DFT results

monoclinic Mg4SiS6 (space group Cc, no. 9)
functional: Boltzmann equation in r2SCAN
proportion of κ_L due to wave-like phonon tunnelling at 300 K (Boltzmann equation, r2SCAN): 29.22 %
max/min LTC anisotropy at 300 K (DFT-r2SCAN + BTE): 1.22
κ_lat along the lowest-conductivity axis (T = 300 K, BTE, r²SCAN): 1.14 W/m·K
average phonon linewidth-to-frequency ratio at 300 K from the Boltzmann transport equation with r2SCAN: 3.10 %
orientation-averaged phonon thermal conductivity at 300 K from r²SCAN Boltzmann transport calculations: 1.23 W/m·K
mean phonon thermal conductivity κ_ph at 300 K and 20 nm grain size calculated with the r2SCAN functional: 0.868 W/m·K

triclinic Bi24B2O39 (space group P1, no. 1)
functional: r2SCANh
volume per atom: 16.1 Å³/atom

rhombohedral Bi2Se2S (space group R-3m, no. 166)
functional: strained cells' levels (r2SCAN, without spin-orbit coupling)
deformation potential constant E_1 for electrons: 4.5 eV

orthorhombic LaCrOSe2 (space group Pnma, no. 62)
functional: HSE06 hybrid DFT
theoretical smallest direct gap: 1.70 eV
theoretical band gap in the presence of spin-orbit coupling: 1.24 eV

LuYO2(O2) (space group Cm)
functional: BSE on r2SCAN
linear dichroism in O K-edge XAS: 1.44 Mb
Bethe-Salpeter exciton binding energy E_b of the first O 1s absorption peak: 1.2 eV

monoclinic copper manganese telluride (Cu2MnTe3) (space group P21/m, no. 11)
functional: DFT (PBEsol)
average phonon-limited current spin polarization: 6 %
phonon-limited current spin polarization P, maximized over direction: 79 %
abs(mean current spin polarization), e–ph scattering only: 6 %
electrical resistivity due to phonon scattering at 300 K along the least resistive direction: 28.78 μΩ·cm

rhombohedral sodium strontium ruthenium oxide (NaSr3RuO6) (space group R-3c, no. 167)
functional: r2SCAN meta-GGA
density: 5.20 g/cm³
decomposition energy (negative if stable): -86 meV atom⁻¹
cohesive energy E_c: 5.14 eV per atom

cryolite (trisodium hexafluoroaluminate)
functional: r2SCAN meta-GGA
shear modulus: 32 GPa
Young's modulus (Y): 82 GPa
observed: shear modulus = 27 GPa (polycrystal, 99.5% dense, resonance frequency and static compression), Young's modulus = 68 GPa (polycrystal, 99.5% dense, resonance frequency and static compression)

B20 PdGa
functional: r2SCAN, harmonic
min ω_opt(Γ) (r2SCAN, < 0 if imaginary): 98 cm-1
largest vibrational wavenumber at the Brillouin-zone centre (r2SCAN, LO shift omitted): 231 cm-1
r2SCAN frequency of the softest cell-doubling mode (imaginary shown as negative): 70 cm-1
r²SCAN minimum phonon frequency (negative if imaginary, otherwise set to 0): 0 cm-1
r²SCAN maximum phonon frequency ω_max: 237 cm-1
⟨ω_ph⟩ (r2SCAN): 142 cm-1

Ag2Ga2SeS3 (space group C2)
functional: derived from AMSET without the carriers' screening of phonons (r2SCAN's bands fitted to HSE06's, with spin-orbit coupling), and from the phonons' Boltzmann equation (r2SCAN)
ZT_max (p-type, T = 600 K, κ_ph scaled from 300 K): 0.68

orthorhombic BaAg2SiS4 (space group I222, no. 23), (010) face
functional: r2SCAN+rVV10
surface energy γ: 0.50 J m⁻²

tetragonal MnCo2Al4 intermetallic (space group P4/mmm, no. 123), (101) face
functional: r2SCAN meta-GGA
workfunction: 4.28 eV

orthorhombic Ti3NbIr2 intermetallic (space group Cmmm, no. 65)
functional: r2SCAN meta-GGA
net magnetic moment μ: 0.00 μ_B/atom

CdI2-type magnesium dibromide
functional: phonons at Γ and the response to a field (r2SCAN+rVV10)
relative permittivity ε_r (static, AMSET input): 5.9
effective POP energy: 38 meV

orthorhombic manganese cobalt aluminum boride (Mn2CoAl2B2) (space group Cmmm, no. 65)
functional: r2SCAN meta-GGA
net magnetic moment μ: 0.00 μ_B/atom

tetragonal LiPtPb4 intermetallic (space group I4/mcm, no. 140)
functional: r2SCAN meta-GGA
transport spin polarisation P_t (negative for minority spin): 0.00 %
smallest unscreened plasma frequency for any polarisation direction: 3.84 eV
plasma frequency maximized over polarization directions: 5.98 eV
ρλ product: 18.3 10⁻¹⁶ Ω m²
best-axis ρλ product: 11.8 10⁻¹⁶ Ω m²
ρ × λ (worst-case axis): 25.0 10⁻¹⁶ Ω m²